{"formula": "1T-tantalum disulfide", "xc": "HSE06+D3(BJ)", "remark": "doubtful: it includes the strain energy of another functional's geometry", "energy relative to the P-6m2 structure [meV/atom]": 32.96}
{"formula": "In12C2P3N", "sg": "P1", "xc": "r²SCAN", "density of states within about 0.4 eV of the Fermi level [states/eV per atom]": 0.245}
{"formula": "Co3Cu2NiPd2", "sg": "No. 115", "xc": "MACE-MPA-0 (machine-learned potential)", "remark": "without LO-TO splitting", "highest zone-center phonon frequency [cm⁻¹]": 221}
{"formula": "C14H10", "sg": "No. 4", "case": "at 3 GPa", "xc": "rVV10", "remark": "doubtful: the cell isn't fully relaxed; without LO-TO splitting", "highest zone-center phonon frequency [cm⁻¹]": 3166, "expt.": "C14H10 (P21) at ambient pressure: highest zone-centre phonon 3088 cm⁻¹ (295 K, Raman scattering)"}
{"formula": "Sc2YAlN4", "sg": "Cmm2", "xc": "r²SCAN", "mean electron effective mass [electron masses]": 0.30}
{"formula": "CoFe13Ir2", "sg": "No. 123", "xc": "GGA-PBEsol", "lattice constant a [Å]": 5.711, "lattice constant c [Å]": 5.678, "density [g/cm³]": 10.48, "mean distance to the nearest neighbour [Å]": 2.441}
{"formula": "FeMn4Ni4Pt", "sg": "No. 99", "case": "+1.6% biaxial strain in the (001) plane, other dimensions held", "xc": "PET-OMat-S (machine-learned potential)", "remark": "doubtful: it relaxed to a cell whose proportions differ from the given one's by over 8%", "energy relative to the unstrained cell [meV/atom]": 6.031, "mean in-plane stress, positive in tension [GPa]": 4.732}
{"formula": "BaCoO2", "sg": "No. 67", "case": "-0.75% biaxial strain in the (010) plane", "xc": "GGA-PBEsol", "net magnetic moment [μB per atom]": 0.00}
{"formula": "CoFe4Ni3", "sg": "No. 123", "xc": "PET-OMat-S (machine-learned potential)", "elastic constant C44 [GPa]": 106.5, "Poisson's ratio (Hill average)": 0.306, "longitudinal speed of sound in a polycrystal [km/s]": 5.462, "transverse speed of sound in a polycrystal [km/s]": 2.886, "elastic Debye temperature [K]": 429.3}
{"formula": "IrNb5", "sg": "No. 65", "case": "at 12 GPa", "xc": "MACE-MPA-0 (machine-learned potential)", "volume [Å³ per atom]": 16.7}
{"formula": "SSeTe2Zn4", "sg": "No. 121", "xc": "HSE", "calculated band gap [eV]": 2.02}
{"formula": "In2GaBSb4", "sg": "I-42m", "xc": "PBEsol0", "calculated smallest direct gap [eV]": 0.931}
{"formula": "Ba2LaO6Sb", "sg": "No. 123", "case": "on the lattice of Ba2TlSbO6", "xc": "GGA-PBEsol", "density of states within about 0.2 eV of the Fermi level [states/eV per atom]": 0.206}
{"formula": "NbSiZr", "sg": "No. 189", "xc": "SevenNet-l3i5 (machine-learned potential)", "formation energy [eV per atom]": -0.71}
{"formula": "GeSi", "sg": "No. 187", "xc": "HSE", "lattice constant a [Å]": 3.914, "lattice constant c [Å]": 12.84, "density [g/cm³]": 3.926, "mean distance to the nearest neighbour [Å]": 2.389, "shortest distance from Ge to its first shell of neighbours [Å]": 2.396, "longest distance from Ge to its first shell of neighbours [Å]": 2.475}
{"formula": "Mn6NiBi2", "sg": "P-62m", "case": "-3% biaxial strain in the (10-10) plane, other dimensions held", "xc": "r²SCAN", "mean distance to the nearest neighbour [Å]": 2.558, "shortest distance from Mn to its first shell of neighbours [Å]": 2.436, "longest distance from Mn to its first shell of neighbours [Å]": 2.534}
{"formula": "C4H7I2NSe2", "sg": "No. 9", "case": "on the lattice of C4H7I2NS2", "xc": "r²SCAN", "hole mass (harmonic mean over directions) [m_e]": 3.998}
{"formula": "Al2CoNi", "sg": "No. 225", "case": "on the lattice of NiAgAl2", "xc": "SCAN", "calculated band gap [eV]": 0.00}
{"formula": "C3Sn2", "sg": "No. 160", "case": "at 2 GPa", "xc": "r²SCAN", "density of states within about 0.2 eV of the Fermi level [states/eV per atom]": 0.162}
{"formula": "HfSSe", "sg": "No. 3", "xc": "r2SCAN+D3(BJ)", "volume [Å³ per atom]": 29.1}
{"formula": "KCN5O2", "sg": "Cc", "xc": "HSE", "remark": "doubtful", "mean electron effective mass [electron masses]": 5.77}
{"formula": "La2NiO6V", "sg": "No. 148", "case": "-0.5% biaxial strain in the (0001) plane", "xc": "GGA-PBEsol", "remark": "not the ground state", "net magnetic moment [μB per atom]": 0.24}
{"formula": "C6Si3Ti2V", "sg": "No. 156", "xc": "GGA-PBEsol", "reflectance at 589 nm [%]": 42.40, "refractive index at 589 nm": 4.207, "extinction coefficient at 589 nm": 1.449, "refractive index at 193 nm": 1.951, "extinction coefficient at 193 nm": 1.680}
{"formula": "Co4NiPt3", "sg": "No. 71", "xc": "GGA-PBEsol", "net magnetic moment [μB per atom]": 1.11}